Simulation summary

| formula | space group | system | observed | theory | remark | result |
|---|---|---|---|---|---|---|
| CdInAlO4 | P4122 | - | - | r2SCAN meta-GGA | - | volume per atom 12.0 Å³ per atom |
| CsSeH (cesium hydroselenide) | Pnna, No. 52 | (001)-oriented surface | - | r2SCAN meta-GGA | - | ionisation potential from a semi-local functional 4.38 eV; χ (semilocal DFT) 0.94 eV |
| Sc5Ta2N8 | Immm | - | - | r2SCAN meta-GGA | - | volume per atom 11.7 Å³ per atom |
| (010) TiInCuS₃ surface | Cmcm, No. 63 | - | - | r2SCAN+rVV10 | - | ionisation energy 4.73 eV |
| Ca7NdAl4Ta4O24 | P1 | (001) surface | - | r2SCAN+U | may be polar | specific surface energy 1.38 J m⁻² |
| ZnCuNaSiS₄ | I-4, No. 82 | - | - | HSE06 hybrid DFT | - | theoretical min. direct gap 3.36 eV |
| Ta3Cd2C2 | R-3m | - | - | r2SCAN meta-GGA | - | volume per atom 15.0 Å³ per atom |
| (001) PrLiSiO₄ surface | I-4, No. 82 | - | - | r2SCAN meta-GGA | - | specific surface energy 0.99 J m⁻² |
| Li2SiB12C | Ima2 | - | - | r2SCAN meta-GGA | - | volume per atom 7.9 Å³ per atom |
| AgS | R-3m, No. 166 | - | - | r2SCAN+rVV10 | - | enthalpy of formation 0.06 eV per atom |
| Nb₂CaSe₄ | Pbcm, No. 57 | - | - | r2SCAN meta-GGA | - | density ρ 5.63 g/cm³; decomposition energy ΔEd (compound minus competing phases) 28 meV per atom; E_coh 4.96 eV per atom |
| RuLa₁₅O₁₆Se₄S₈ | Pmm2, No. 25 | - | - | r2SCAN meta-GGA | - | maximum local magnetic moment 1.60 μ_B; volume magnetization μ0M 0.00 T; energy of the lowest non-ferromagnetic order relative to the ferromagnetic state -2 meV per magnetic atom |
| BaCa2N2 | P-3m1 | (01-11) surface | - | r2SCAN meta-GGA | - | ionisation energy 2.07 eV |
| Zn₁₂Mo | Im-3, No. 204 | - | - | r2SCAN meta-GGA | - | volume per atom 15.2 Å³ per atom |
| SrPo | Fm-3m | - | volume = 39.23 Å³/atom (diffraction) | HSE06 hybrid DFT | - | volume per atom 40.2 Å³ per atom |
| GaIn₅Pt₃Rb | Pmmn, No. 59 | - | - | r2SCAN+rVV10 | - | enthalpy of formation -0.47 eV per atom |